First-principles data

According to DFT (PBE), Fe2CoNi (P4/mmm, tetragonal) has an enthalpy of formation of 0.0 eV/atom.
According to PBE+D4, HgZn2S2Se (Imm2, orthorhombic) (remark: doubtful: it includes the strain energy of another functional's geometry) has an enthalpy of formation of -0.6 eV/atom.
In experiments on CoSi (P213), the formation enthalpy is -95 kJ/mol (give or take 0.021, at 298 K, by Knudsen effusion mass spectrometry). At the PET-OMat-S (machine-learned potential) level, CsCl-type CoSi (Pm-3m, cubic) shows an enthalpy of formation of -0.4 eV/atom.
According to RPBE, a nanosheet of Ta2Rh2TeS7 (remark: doubtful: it includes the strain energy of another functional's geometry) has an enthalpy of formation of -0.7 eV/atom.
At the DFT-LDA level, BaSnGe2 (Cmcm) shows an enthalpy of formation of -0.5 eV/atom.
According to DFT (PBE), TaTiSi2 (R-3m, rhombohedral) (remark: doubtful: it includes the strain energy of another functional's geometry) has an enthalpy of formation of -0.3 eV/atom.
According to RPBE, Si8GeCSn6 (Cm, monoclinic) (remark: doubtful: it includes the strain energy of another functional's geometry) has an enthalpy of formation of 0.3 eV/atom.
According to DFT-LDA, Nb3Co8 (C2/m) (remark: doubtful: it includes the strain energy of another functional's geometry) has an enthalpy of formation of -0.1 eV/atom.
At the SevenNet-l3i5+D3(BJ) (machine-learned potential) level, ordered Sn0.5Si0.5O2 (F222, orthorhombic) shows an enthalpy of formation of -2.0 eV/atom.
At the PET-MAD-S 1.6 (machine-learned potential) level, Ti2SiGe3 (P2/c) shows an enthalpy of formation of -0.4 eV/atom.
According to rev-vdW-DF2, a sheet of PtSnMoSe6 (R3) (1 layer) has an enthalpy of formation of -0.2 eV/atom.
According to BLYP, FeCoNi (I4mm, tetragonal) (remark: doubtful: it includes the strain energy of another functional's geometry) has an enthalpy of formation of 0.0 eV/atom.
According to PET-OMAD-S (machine-learned potential), Au2AgSn (Cmcm, orthorhombic) has an enthalpy of formation of -0.1 eV/atom.
According to MACE-MPA-0 (machine-learned potential), Ge2ScBi3Se4Te4 (Pmm2, orthorhombic) has an enthalpy of formation of -0.3 eV/atom.
According to DFT (PBE), TaTiCo6Al4 (Pmm2, orthorhombic) has an enthalpy of formation of -0.5 eV/atom.
According to DFT (PBE), TaVNbWO8 (Imm2, orthorhombic) (remark: doubtful: it includes the strain energy of another functional's geometry) has an enthalpy of formation of -2.4 eV/atom.
At the MACE-MPA-0 (machine-learned potential) level, Sr2AuC (Cmcm) shows an enthalpy of formation of 0.1 eV/atom.
According to DFT (PBE), YRe2SiB (Cmcm, orthorhombic) has an enthalpy of formation of -0.4 eV/atom.
At the DFT (PBE) level, RuNiAl2 (P4/mmm, tetragonal) (remark: doubtful: it includes the strain energy of another functional's geometry) shows an enthalpy of formation of -0.7 eV/atom.
At the PET-OMat-S (machine-learned potential) level, CoNiAlIn (I4/mmm, tetragonal) shows an enthalpy of formation of -0.2 eV/atom.
According to DFT-LDA, TiSnSe4 (C2/m, monoclinic) (remark: doubtful: it includes the strain energy of another functional's geometry) has an enthalpy of formation of -0.7 eV/atom.
Measurements on NbSi2 (P6422) find a formation enthalpy of -32.1 kcal/mol (298 K). According to vdW-DF-C09, C40 NbSi2 (P6422) (remark: doubtful: it includes the strain energy of another functional's geometry) has an enthalpy of formation of -0.6 eV/atom.
According to SevenNet-0 (machine-learned potential), MgZnSnGeO6 (R3, rhombohedral) has an enthalpy of formation of -1.9 eV/atom.
According to r2SCAN meta-GGA, Cs2Pt3S2Se2 (Fmm2, orthorhombic) (remark: doubtful: it includes the strain energy of another functional's geometry) has an enthalpy of formation of -0.9 eV/atom.
According to SevenNet-l3i5 (machine-learned potential), Sr2CaMgC4O12 (Pm, monoclinic) has an enthalpy of formation of -2.2 eV/atom.
According to MACE-MPA-0 (machine-learned potential), Ruddlesden-Popper Ba2SnO4 has an enthalpy of formation of -2.5 eV/atom.
According to PET-OMat-S (machine-learned potential), Ge2SbAlSe5 (P3m1) (remark: doubtful: it includes the strain energy of another functional's geometry) has an enthalpy of formation of -0.4 eV/atom.
According to DFT (PBE), Al2CTe (R3m, rhombohedral) has an enthalpy of formation of 0.0 eV/atom.
At the rVV10 level, a sheet of MnZnCl4 (C2/m) (1 layer) shows an enthalpy of formation of -1.2 eV/atom.
According to DFT (PBE), Sn2SiGeO8 (Immm, orthorhombic) has an enthalpy of formation of -1.8 eV/atom.
According to DFT (PBE), a nanosheet of Bi2Sb4Te9 (remark: doubtful: it includes the strain energy of another functional's geometry) has an enthalpy of formation of -0.2 eV/atom.
At the PET-OMat-S (machine-learned potential) level, HfTiV2Si8 (Cm) shows an enthalpy of formation of -0.4 eV/atom.